Computed values

Compound, Space group, System, Functional, Remark, Result, experimental value
In2GaAlO6, R3, "+1.5% (11-20) biaxial strain, out-of-plane dimension fixed", DFT-PBEsol, -, "strain energy 5.809 meV/atom; average in-plane normal stress (+ tensile, − compressive) 5.961 GPa", -
NiCo2Si, Fm-3m, -, PET-OMat-S (machine-learned potential), -, minimum optical phonon frequency ω_min at the Γ point (imaginary modes negative) 204.4 1/cm, -
ScCuTe2, P3m1, -, DFT-PBE, -, cell length a 4.235 angstrom; c-axis length 6.793 angstrom; ρ_calc 5.723 g/cm^3; average distance from each atom to its closest neighbor 2.670 angstrom; smallest first-neighbour distance of scandium 2.913 angstrom; largest Sc–ligand distance in the first coordination shell 3.021 angstrom, -
TaSbO5, Cmcm, under 6 GPa, SCAN, -, calculated min. direct gap 2.475 eV, -
Ca3FeN3, P63/m, -, PET-OMat-S (machine-learned potential), -, cell volume per atom 16.1 Å³/atom, -
AgCu2Sb, P3m1, -, DFT-PBE, -, E_form 0.14 eV per atom, -
Ti2MoN3, P-3m1, under 20 GPa, DFT-PBEsol, -, cell length a 2.899 angstrom; c-axis length 7.368 angstrom; ρ_calc 7.235 g/cm^3; average distance from each atom to its closest neighbor 2.064 angstrom; smallest first-neighbour distance of nitrogen 2.047 angstrom; largest N–ligand distance in the first coordination shell 2.124 angstrom, -
Ba3S2Se, P-6m2, -, DFT (LDA), -, calculated energy gap 1.92 eV, -
CsS2O6, Fd-3m, -, MACE-MPA-0 (machine-learned potential), -, minimum optical phonon frequency ω_min at the Γ point (imaginary modes negative) -507.3 1/cm, -
PdNiGeSi, P4mm, -, DFT-PBEsol, -, bulk modulus B0 162 GPa, -
4H-SiC, P63mc, +1.6% isotropic strain within the (0001) plane, DFT-PBE, without LO-TO splitting, top zone-centre optical mode 880 1/cm, "unstrained SiC (3C (zinc blende), F-43m): highest zone-centre phonon = 797.5 cm⁻¹ (292 K, FTIR reflectance)"
LaZn, Pm-3m, -, r2SCAN+rVV10, -, cell volume per atom 26.0 Å³/atom, volume = 26.37 Å³/atom (diffraction)